Calculated properties

According to SCAN, AlIn2 (space group P4/mmm) has a volume of 23.6 Å³/atom.
At the PET-MAD-S 1.6 (machine-learned potential) level, Ga4Au4Sc2YLa (space group C2/m) shows a volume of 20.3 Å³/atom.
At the GGA-PBEsol level, PtTaSi (space group P6_3mc) shows a volume of 15.1 Å³/atom.
According to EAM (force field), Ta2FeCoNi4 (space group Cmmm) has a volume of 12.0 Å³/atom.
According to HSE, Au3Zr (space group I4/mmm) has a volume of 18.3 Å³/atom.
According to r²SCAN, LuLaO3 (space group P-6m2) has a volume of 20.0 Å³/atom.
At the HSE level, AlRuTa2N2 (space group P4/nmm) shows a volume of 12.5 Å³/atom.
According to r²SCAN, Cu2BeGeSe4 (space group I-4) has a volume of 20.3 Å³/atom.
According to r²SCAN, metacinnabar (HgS) has a volume of 26.0 Å³/atom. As measured, HgS (F-43m) has a volume of 25.05 Å³/atom (diffraction).
At the PET-OMat-S (machine-learned potential) level, PtAl5 (space group P-3m1) shows a volume of 16.1 Å³/atom.
According to mBEEF, LuSeF (space group P4/nmm) has a volume of 16.7 Å³/atom.
According to r²SCAN, ZrAl3-type InPd3 (space group I4/mmm) ((100) biaxial strain, ε = -2%) has a volume of 15.7 Å³/atom.
At the PET-MAD-S 1.6 (machine-learned potential) level, orthorhombic LaInO3 (space group Pnma) (-1.5% uniaxial strain along [100]) shows a volume of 14.0 Å³/atom. When unstrained LaInO3 (Pnma) is measured, the volume is 13.97 Å³/atom (295 K, diffraction).
At the GGA-PBEsol level, MgTe (space group F-43m) shows a volume of 33.4 Å³/atom. In experiments on MgTe (P63mc), the volume is 32.42 Å³/atom (diffraction).
According to WC, B2NSb (space group I-42d) has a volume of 10.8 Å³/atom.
At the MACE-MPA-0 (machine-learned potential) level, Au2Pt (space group P-3m1) shows a volume of 17.1 Å³/atom.
At the r2SCAN+rVV10 level, IrCrSe (space group Cmcm) shows a volume of 17.7 Å³/atom.
According to r²SCAN, AlAgMg4 (space group I422) has a volume of 20.6 Å³/atom.
According to r²SCAN, paramontroseite VO2 (space group Pnma) ((010) biaxial strain, ε = -1.2%) has a volume of 10.3 Å³/atom. When unstrained VO2 (Pnma) is measured, the volume is 11.21 Å³/atom (diffraction).
At the GGA-PBEsol level, ordered AlP0.5Sb0.5 (space group R3m) ((10-10) biaxial strain, ε = -3%) shows a volume of 23.7 Å³/atom.
At the GGA-PBEsol level, Ir5Re (space group Cmmm) ((001) biaxial strain, ε = +3%) shows a volume of 14.6 Å³/atom.
According to PET-OMat-S (machine-learned potential), In3SbTe2 (space group Immm) (P = 1 GPa) has a volume of 29.7 Å³/atom.
At the MACE-MPA-0 (machine-learned potential) level, ordered Mg0.25Zn0.75Te (space group Pm) shows a volume of 31.1 Å³/atom.
At the HSE12 level, InB3P4 (space group R3m) (at 10 GPa) shows a volume of 13.2 Å³/atom.